formula; symmetry; system; functional; remark; calculated band gap [eV]; experiment
BN; P-6m2; started as WC type; HSE06 hybrid DFT; -; 0.00; BN (hexagonal, P63/mmc): band gap 5.95 eV
rock-salt SrTe; Fm-3m; -; DFT (PBE); -; 1.77; smallest direct gap 3.6 eV (optical spectroscopy)
GaBAs2; R3m; +3% uniaxial deformation along [0001], cell otherwise fixed; HSE06 hybrid DFT; -; 0.76; -
clausthalite (lead(II) selenide); -; at p = 2 GPa; DFT (PBE); -; 0.31; PbSe (cubic, Fm-3m) at ambient pressure: band gap 0.28 eV
Na2O; Fm-3m; -; HSE06 hybrid DFT; -; 3.40; -
zinc-blende aluminum arsenide; F-43m; +3% strain applied along the [110] axis; revPBE+D3(BJ); -; 1.38; unstrained AlAs (F-43m): band gap 2.17 eV (298 K)
half-Heusler CoZrSb; -; constrained to the ZrCoBi lattice; DFT-LDA; -; 1.05; -
titanium diphosphide (TiP2); P6/mmm; -; DFT (PBEsol); -; 0.00; -
YTlTe2; R-3m; -; r2SCAN meta-GGA; -; 0.58; -
NaNCO; R3m; -1% (11-20) biaxial strain; DFT (PBEsol); -; 4.39; -
rock-salt SrS; Fm-3m; -; GW (G0W0 from PBEsol); -; 3.86; band gap 4.1 eV (298 K)
rhombohedral potassium niobium oxide; R3m; +1% uniaxial deformation along [0001], cell otherwise fixed; DFT (PBE); -; 2.54; -
rhombohedral barium titanium oxide; -; -; DFT (PBEsol); -; 2.24; BaTiO3 (P4mm): band gap 3.2 eV (undoped)
BAl2P2As; I-4m2; -; mBJ; -; 1.39; -
Al2GaP2As; I-4m2; -; PBE+D3(BJ); -; 1.61; -
hexagonal diamond silicon; -; +3% (10-10) biaxial strain; WC; doubtful: the gap is so narrow that the bands may be crossed or inverted; 0.03; unstrained Si (4-layer polytype, P63/mmc): band gap 1.2 eV (optical transmission)